compound  space group  system  theory  remark  result  experiment
tetragonal ordered Hf₀.₅Ti₀.₅SiO₄  I-4m2  on the lattice of HfZrSi2O8  PBEsol  -  average nearest-neighbor distance 1.726 angstrom; mean Ti-site bond distance (CN = 8) 2.156 angstrom  -
Y6ScAlN8  C2/m  +1% biaxial strain in the (001) plane  PBEsol  -  unit cell dimension a 22.05 angstrom; unit cell dimension b 3.373 angstrom; c-axis lattice parameter 5.780 angstrom; density 5.565 g/cm³; average nearest-neighbor distance 2.349 angstrom; minimum distance from N to its nearest neighbors 2.257 angstrom  -
tetragonal ordered Hf₀.₅Ti₀.₅O₂  I-4m2  -  GW (G0W0@PBE)  -  computed Eg 3.9 eV  Hf0.5Ti0.5O2 (orthorhombic, Pbcn): optical gap = 3.42 eV (nanostructure, nanocrystalline sputtered film, allowed indirect transition, optical transmission)
monoclinic ordered WGe₀.₅Si₁.₅  Pm  -  SevenNet-l3i5 (machine-learned potential)  -  bulk modulus 220 GPa  -
rhombohedral AlFeBi₂O₆  R3  +1% biaxial strain in the (0001) plane  r2SCAN  not the ground state  maximum spin magnetic moment on a single atom 4.099 μB; strain energy Es 2.324 meV per atom; average of the two in-plane principal stresses (tension taken as positive) 3.443 GPa  -
trigonal Sn₆CuAg₅  P-3m1  -1% biaxial strain in the (0001) plane  LDA (VWN)  -  DOS within ~0.4 eV of EF 0.334 states/eV per atom  -
CuAu-ordered GaAs₀.₅Sb₀.₅  P-4m2  on the lattice of Ga2PSb  PBE+D3(BJ)  -  elastic stiffness constant C44 49.22 GPa  -
y-yttrium disilicate  -  +2% uniaxial strain along [100], other dimensions held  PET-OMat-S (machine-learned potential)  -  strain energy Es 2.731 meV per atom; axial stress under uniaxial loading (tensile positive) 3.276 GPa  -
orthorhombic ordered Ge₁.₅Si₁.₅N₄  Imm2  +1.5% uniaxial strain along [100]  PBE  -  me* 0.38 m0  -
trigonal ordered Ga₀.₅Al₀.₅N  P3m1  -2.4% biaxial strain in the (0001) plane  PBE  -  unit cell dimension a 3.096 angstrom; c-axis lattice parameter 20.79 angstrom; density 4.800 g/cm³; average nearest-neighbor distance 1.902 angstrom; minimum distance from Ga to its nearest neighbors 1.921 angstrom; maximum distance from Ga to its first-shell neighbors 1.975 angstrom  -
cubic perovskite NbSrO₃  Pm-3m  +2% uniaxial strain along [001], other dimensions held  PBEsol  -  strain energy Es 4.998 meV per atom; axial stress under uniaxial loading (tensile positive) 6.375 GPa  -
cubic ordered Ga₀.₂₅Al₀.₇₅N  P-43m  -  PET-OMat-S (machine-learned potential)  -  average volume per atom 11 Å³/atom  -
WMo3  P4/mmm  -0.75% biaxial strain in the (001) plane  PBEsol  -  relative change in the (001) interplanar spacing 0.548 %  -
orthorhombic CdCa₂Sb  Amm2  -  LDA  -  bulk modulus 44 GPa  -
trigonal AlGaNAs  P3m1  +1% biaxial strain in the (0001) plane  PBE  -  DOS within ~0.2 eV of EF 0.135 states/eV per atom; strain energy Es 1.821 meV per atom; average of the two in-plane principal stresses (tension taken as positive) 1.631 GPa  -
PdCd3  Pm-3m  +3% uniaxial strain along [001]  PET-OMAD-S (machine-learned potential)  -  lowest zone-center optical phonon frequency (negative if imaginary) 88.85 cm⁻¹  -
trigonal Al₃Pt₂  P-3m1  -2.4% biaxial strain in the (0001) plane  PBE  -  lowest zone-center optical phonon frequency (negative if imaginary) 112.9 cm⁻¹  -
monoclinic Ti₃SiO₈  C2/m  +1% biaxial strain in the (001) plane  r2SCAN  -  computed Eg 1.9 eV  -
monoclinic silica  C2  -  BKS (force field)  -  average volume per atom 18 Å³/atom  SiO2 (P3221): volume = 12.56 Å³/atom (diffraction)
tetragonal Zn₃S₂Te  I-4m2  -4.5% biaxial strain in the (001) plane, other dimensions held  r2SCAN  -  lowest zone-center optical phonon frequency (negative if imaginary) 53.44 cm⁻¹  -
demicheleite-(Br) (bismuth sulfobromide)  Pnma  -4.5% biaxial strain in the (100) plane, other dimensions held  HSE06@PBE  -  computed Eg 2.3 eV  unstrained BiSBr (Pnma): band gap = 1.95 eV (experimental value quoted from Springer Materials)
hcp osmium  -  -1% uniaxial strain along [11-20]  PBEsol  without LO-TO splitting  highest phonon wavenumber at q = 0 (without LO–TO splitting) 221 cm⁻¹  -
monoclinic Nb₂O₂F₃  C2/c  -  r2SCAN  -  average volume per atom 13 Å³/atom  volume = 12.79 Å³/atom (296 K, diffraction)
trigonal ZnBeO₂  P3m1  -1.5% uniaxial strain along [1-100]  PBE0@PBE  -  computed direct band gap 4.656 eV  -